With hybrid DFT (HSE06), we obtain for the (010) surface of As4 Ba2 In2 Sr1 in C2/m (6.5 Å thick film) a computed band gap of 0.44 eV.

Calculations on the (010) surface of Ag1 La2 Ni1 Zn1 in P21/m (6.7 Å thick film) with HISS+SOC yield a computed band gap of 0.00 eV.

Calculations on the (101) surface of La3 Sr1 Zn2 in P4/mmm (7.2 Å thick film) with HSEsol yield a computed band gap of 0.00 eV.

Calculations on the (101) surface of Cu4 Pd5 in I4/mmm (13.4 Å thick film) with HSE03 yield a computed band gap of 0.00 eV.

Calculations on the (100) surface of In4 Sb1 Se3 in I4/mmm (5.9 Å thick film) with hybrid DFT (HSE06) yield a computed band gap of 0.00 eV.

With HSE12s, we obtain for the (11-20) surface of Ba2 Cu1 Pt1 Zn6 in R-3m (9.9 Å thick film) a computed band gap of 0.00 eV.

Calculations on Ca2ZnNAs in P21/m with M06-2X yield a computed band gap of 3.81 eV.

With optB86b-vdW, we obtain for PdNiSn2 in P-3m1 a computed band gap of 0.00 eV.

Calculations on Ga1 In4 P3 Sb2 in Imm2 with DFT (r2SCAN) (remark: doubtful: the gap is so narrow that the bands may be crossed or inverted) yield a computed band gap of 0.13 eV.

With r²SCAN+rVV10, we obtain for the (10-10) surface of Ge1 Ni6 Zn2 in P-62m (5.9 Å thick film) a computed band gap of 0.00 eV.

With DFT (PBEsol), we obtain for the (11-20) surface of MgY2CoO6 in R-3 (8.1 Å film) a computed band gap of 0.00 eV.

Calculations on a (100) film of Ta4Ga2C (about 7 Å thick (on the ordered crystal's own axes), with Nb for the outermost Ta) with DFT (LDA) yield a computed band gap of 0.00 eV.

Calculations on Sc3PdAg2 in P4/mmm with hybrid DFT (HSE06) yield a computed band gap of 0.00 eV.

Calculations on Br2 Fr5 I3 in C2/m with hybrid DFT (HSE06) yield a computed band gap of 4.47 eV.

Calculations on the (100) surface of Pt2Pd4In in C2/m (8.6 Å film) with hybrid DFT (HSE06) yield a computed band gap of 0.00 eV.

Calculations on the (10-11) surface of In in P63/m (8.2 Å film) with hybrid DFT (HSE06) yield a computed band gap of 0.00 eV. Experimentally, bulk In (I4/mmm) has a band gap of 0 eV (a metal, no gap).

With hybrid DFT (HSE06), we obtain for the (110) surface of Ag1 Co1 Hf4 in P4/mmm (8.9 Å thick film) a computed band gap of 0.00 eV.

Calculations on the (100) surface of Ti2VO6 in Pnnm (9.3 Å film) with HSE12s (remark: doubtful: the run may have ended in a false, metastable or unconverged electronic or spin state) yield a computed band gap of 2.51 eV.

Calculations on Hf1 O8 Ti2 V1 in Immm with HISS yield a computed band gap of 3.40 eV.

With HISS, we obtain for the (100) surface of Bi1 Ti2 in I4/mmm (6.1 Å thick film) a computed band gap of 0.00 eV.

With hybrid DFT (HSE06), we obtain for the (001) surface of CaAuIn2 in Cmcm (11.3 Å film) a computed band gap of 0.00 eV. Experimentally, bulk CaAuIn2 (Cmcm) has a band gap of 0 eV (metallic, no gap).

With hybrid DFT (HSE06), we obtain for the (110) surface of Ba1 In2 Y1 in P4/mmm (13.8 Å thick film) a computed band gap of 0.00 eV.

Calculations on Al1 Mo2 Nb2 W1 in Cm with HSE12s yield a computed band gap of 0.00 eV.

Calculations on the (101) surface of Mn3 Ni2 in P4/mmm (10.8 Å thick film) with HSEsol yield a computed band gap of 0.00 eV.